DFT results

Crystal & Symmetry & System & lab value & Functional & Result \\
\hline
Ca5FeO6 & C2/m & - & - & r2SCAN+U & effective electron mass at 16° to the a direction 0.75 mₑ; b-axis electron effective mass 1.1 mₑ; electron m* at 16° relative to the a–b plane normal 1.5 mₑ \\
Ca3Th2PuP6 & C2/m & - & - & r2SCAN+rVV10 & density of states effective mass for electrons 5.6 mₑ; CB effective density of states at 300 K 3.3e+20 cm^-3; energy offset of the next same-spin conduction band 0.04 eV; hole eff. mass 0.97 mₑ; m_h* (DOS) 0.95 mₑ; valence-band effective DOS at 300 K 2.3e+19 cm^-3 \\
CaLaPdGe2 & C2/m & - & - & r2SCAN & La quadrupolar coupling magnitude 25.3 MHz; highest NQR transition frequency for La 5.10 MHz; electric field gradient (EFG) V_zz at palladium nuclei 15.6 ×10²¹ V/m²; Pd-site field-gradient asymmetry parameter 0.16; Pd quadrupolar coupling magnitude 249 MHz; highest NQR transition frequency for Pd 74.2 MHz \\
ferrous molybdate & P21/c & - & - & r2SCAN+U & magnetic moment per atom 0.00 Bohr magnetons per atom \\
Sr8Al & I4/mmm & - & - & r2SCAN & optical dielectric constant (real part, 633 nm) -7.5; imaginary dielectric function ε_2(633 nm) 8.6 \\
AgTa2O6 & P4/mmm & - & - & r2SCAN & magnitude of the Ag spin magnetic moment with spin-orbit coupling 0.17 μB; net μ_spin (SOC) 0.99 μB per formula unit \\
CsPbInSe3 & Cmcm & - & - & r2SCAN+rVV10 & electric field gradient (EFG) V_zz at indium nuclei -12.3 ×10²¹ V/m²; In-site field-gradient asymmetry parameter 0.35; In quadrupolar coupling magnitude 230 MHz; highest NQR transition frequency for In 38.0 MHz \\
Sr2Pd2Sn & Fdd2 & - & - & r2SCAN & Pd quadrupolar coupling magnitude 187 MHz; highest NQR transition frequency for Pd 51.6 MHz; electric field gradient (EFG) V_zz at tin nuclei -3.70 ×10²¹ V/m²; Sn-site field-gradient asymmetry parameter 0.73 \\
La2Ni4Al3 & Cmce & - & - & r2SCAN & La 5d partial density of states at the Fermi level per eV per La atom 0.79; La 4f partial density of states at the Fermi level per eV per La atom 0.094; Ni 3d partial density of states at the Fermi level per eV per Ni atom 0.60; Al 3p partial density of states at the Fermi level per eV per Al atom 0.54 \\
Ti6WRu5 & Immm & ruthenium-99 Mössbauer spectra & - & r2SCAN & average isomer shift relative to Ru metal 0.04 mm/s \\
CaHf(AsO4)2 & I-4m2 & - & - & r2SCAN & conduction-band effective mass 0.47 mₑ \\
Bi2Te3 & C2/m & - & Bi2Te3 (R-3m): volume = 33.87 Å³/atom (diffraction) & r2SCAN+rVV10 & average volume per atom 35.4 Å^3/atom \\
HfTaMoIr & F-43m & - & - & r2SCAN & Hf 5d orbital occupancy per atom 3.0; mean energy of the filled hafnium 5d states measured from the Fermi level -3.14 eV; Ta 5d orbital occupancy per atom 3.8; mean energy of the filled tantalum 5d states measured from the Fermi level -3.08 eV; Mo 4d orbital occupancy per atom 5.5; mean energy of the filled molybdenum 4d states measured from the Fermi level -2.23 eV \\
La2NF2 & P-3m1 & - & - & r2SCAN+rVV10 & ħω_p 3.44 eV; RMS Fermi velocity 4.73 ×10⁵ m/s; ρ_0 × λ 20.1 ×10⁻¹⁶ Ω m²; ħω_p,min 1.38 eV; maximum plasma frequency 4.09 eV; ρλ product along the best axis 14.2 ×10⁻¹⁶ Ω m² \\
CaY4Se5 & I4/m & - & - & r2SCAN & compression modulus 78 GPa \\
Rb4OF2 & Pbam & - & - & r2SCAN+rVV10 & electric field gradient (EFG) V_zz at oxygen nuclei 1.86 ×10²¹ V/m²; O-site field-gradient asymmetry parameter 0.09; O quadrupolar coupling magnitude 1.15 MHz; highest NQR transition frequency for O 0.345 MHz; electric field gradient (EFG) V_zz at fluorine nuclei -0.55 ×10²¹ V/m²; F-site field-gradient asymmetry parameter 0.96 \\
Lu11Y5O24 & P1 & - & - & r2SCAN & Lu 5d orbital occupancy per atom 1.2; Lu 5d-band center vs. VBM (occupied states) -2.45 eV; Lu 4f orbital occupancy per atom 14; Lu 4f-band center vs. VBM (occupied states) -1.56 eV; Y 4d orbital occupancy per atom 1.2; Y 4d-band center vs. VBM (occupied states) -2.42 eV \\
C4HCl2NO2 & P21/c & - & - & r2SCAN+rVV10 & mean Bader charge on carbon atoms 0.85 e; mean Bader charge on hydrogen atoms 0.55 e; mean Bader charge on oxygen atoms -1.20 e; mean Bader charge on nitrogen atoms -1.34 e; mean Bader charge on chlorine atoms -0.12 e \\
Pd6Ag2S & Fm-3m & - & - & r2SCAN & minimum Pd–S interatomic distance 2.21 angstrom; minimum Pd–Ag interatomic distance 2.95 angstrom \\
CaLaH5 & I41md & - & - & r2SCAN & ΔE_hull 24 meV per atom; cohesive energy (E_coh) 3.19 eV/atom; volumetric mass density 3.67 g/cc \\
Ca2Pd3Bi & R-3m & - & - & r2SCAN & volume-normalized absorption cross section of a small nanosphere in water (400–700 nm) 28 μm²/μm³; volume-normalized absorption cross section of a small nanosphere in water (700–1350 nm) 6.0 μm²/μm³ \\
Mg8RuSn2 & Immm & - & - & r2SCAN & Fermi-level density of states 0.26 per eV per atom \\
cristobalite-type boron arsenate & - & - & - & r2SCAN & B 2p orbital occupancy per atom 1.0; B 2p-band center vs. VBM (occupied states) -5.40 eV; As 4s orbital occupancy per atom 0.6; As 4s-band center vs. VBM (occupied states) -9.33 eV; As 4p orbital occupancy per atom 1.2; As 4p-band center vs. VBM (occupied states) -5.06 eV \\
Y3WB7 & Cmcm & - & - & r2SCAN & optical dielectric constant (real part, 633 nm) 8.0; imaginary dielectric function ε_2(633 nm) 13 \\